First-principles data

crystal	space group	case	functional	remark	longitudinal speed of sound in a polycrystal [km/s]	transverse speed of sound in a polycrystal [km/s]	elastic Debye temperature [K]	measured
Rh3Ge	Pm-3m, cubic	on the lattice of Pd3Ge	PET-OMat-S (machine-learned potential)	-	4.780	2.444	329.2	-
rock-salt AlAs	Fm-3m, cubic	-	GFN1-xTB (tight binding)	-	5.247	2.699	353.0	AlAs (F-43m): longitudinal speed of sound = 5.7 km/s (approximate, derived from GaAs/AlAs superlattice line frequencies with elastic model, along growth axis, Raman folded acoustic phonons); AlAs (sphalerite, F-43m): Debye temperature = 417 K
Cd2Zr	Fd-3m, cubic	-	PET-OMat-S (machine-learned potential)	-	4.169	2.233	266.4	-
Al4PN3	Cm, monoclinic	-	optB88-vdW	-	9.311	5.313	746.9	-
SnPbSr2O6	Fm-3m, cubic	-	MACE-MPA-0 (machine-learned potential)	-	5.204	2.409	328.7	-
cubic perovskite SrFeO3	Pm-3m	-	SevenNet-0 (machine-learned potential)	-	5.773	2.921	425.9	-
Pt3Sc	Pm-3m, cubic	on the lattice of ScGa3	MACE-MPA-0 (machine-learned potential)	-	3.891	2.094	267.7	-
ordered In0.625Al0.375P0.5As0.5	Cm, monoclinic	-	PBEsol	-	4.957	2.716	309.8	-
AuCu3-type Pd3Mg	-	-	PET-OMat-S (machine-learned potential)	-	4.277	1.823	245.5	-
GaAs	Pa-3, cubic	on the lattice of InAs	PET-OMat-S+D3(BJ) (machine-learned potential)	-	3.529	2.474	270.6	unstrained GaAs (F-43m): longitudinal speed of sound = 5.24 km/s, transverse speed of sound = 3.35 km/s (300 K), Debye temperature = 344 K (0 K)
ErYGaCd	F-43m	-	PET-OMat-S (machine-learned potential)	-	3.642	1.966	226.0	-
BiGa	F-43m, cubic	on the lattice of GaSb	PBE+D3	-	3.443	1.680	181.6	-
Cr4NiMgO8	F-43m, cubic	-	PET-OMat-S (machine-learned potential)	-	7.544	3.858	580.6	-
pyrochlore Zr2Lu2O7	Fd-3m, cubic	-	MACE-MPA-0 (machine-learned potential)	-	6.137	3.409	480.9	-
Al12Ta	Im-3, cubic	-	SevenNet-0 (machine-learned potential)	-	5.574	2.540	332.3	-
RuWSi	F-43m, cubic	-	MACE-MPA-0 (machine-learned potential)	-	6.003	2.757	361.8	-
diamond cubic Si	Fd-3m	-	r2SCAN	-	9.034	5.454	659.5	longitudinal speed of sound = 9 km/s (293 K), transverse speed of sound = 5.84 km/s, Debye temperature = 630 K
NbFeSb	F-43m	-	PET-OMat-S (machine-learned potential)	-	5.563	3.227	409.4	Debye temperature = 375 K (polycrystal, calorimetric, C/T vs T² fit below 11 K)
VZrN2	P4/mmm, tetragonal	on the lattice of ZrTiN2	PBE	-	7.804	4.565	677.2	-
BaLiCl3	Pm-3m, cubic	-	SevenNet-0+D3(BJ) (machine-learned potential)	-	4.219	2.276	266.1	-
ordered Mg0.75Zn0.25Se	Pm-3m, cubic	-	PBE	-	5.016	2.926	353.0	-
NaCl-type SnSe	-	-	TPSS	-	3.892	2.198	241.2	SnSe (Pnma): transverse speed of sound = 1250 m/s (ultrasonic pulse echo), Debye temperature = 189 K (polycrystal, calorimetric, T^3 term of the low-temperature heat capacity); SnSe (α, Pnma): longitudinal speed of sound = 2717 m/s
Co4WTa	F-43m, cubic	-	PET-OMat-S (machine-learned potential)	-	5.374	2.963	425.9	-
cubic perovskite KBiO3	Pm-3m	-	PET-OMat-S (machine-learned potential)	-	5.258	3.260	426.6	-
Ge-III	-	-	AM05	-	4.505	2.806	335.5	Ge (Fd-3m): longitudinal speed of sound = 5.18 km/s (293 K), transverse speed of sound = 3.1 km/s (293 K), Debye temperature = 373 K (calorimetric)
β-HgS	-	on the lattice of CdS	PBEsol	-	3.361	1.341	155.1	unstrained HgS (cinnabar, P3121): longitudinal speed of sound = 2.4 km/s, transverse speed of sound = 1.27 km/s; unstrained HgS (phase not stated): Debye temperature = 152 K (calorimetric, extrapolated to 0 K)
cubic perovskite CsCdF3	Pm-3m	-	SevenNet-0 (machine-learned potential)	-	4.014	2.105	262.4	longitudinal speed of sound = 4.226 km/s (perovskite (cubic), 298 K, Hill average from single-crystal constants, ultrasonic pulse), Debye temperature = 284.2 K (perovskite (cubic), 298 K, from elastic constants, from room-temperature elastic constants, Hill average)
ordered Nb0.5Ta0.5	Pm-3m, cubic	-	PET-OMat-S (machine-learned potential)	-	4.021	1.209	155.7	Nb0.5Ta0.5 (alloy, Im-3m): Debye temperature = 261 K
antiperovskite PbCa3O	Pm-3m, cubic	-	vdW-DF-cx	-	4.936	3.127	363.6	-
PtTiSi	F-43m, cubic	-	PET-OMat-S (machine-learned potential)	-	5.416	2.842	367.5	-
Ca2TiMnO6	Fm-3m	-	SevenNet-0 (machine-learned potential)	not the ground state	7.918	4.462	658.6	-
BaSrTi2O6	Fm-3m	-	MACE-MPA-0 (machine-learned potential)	-	7.630	4.439	628.5	-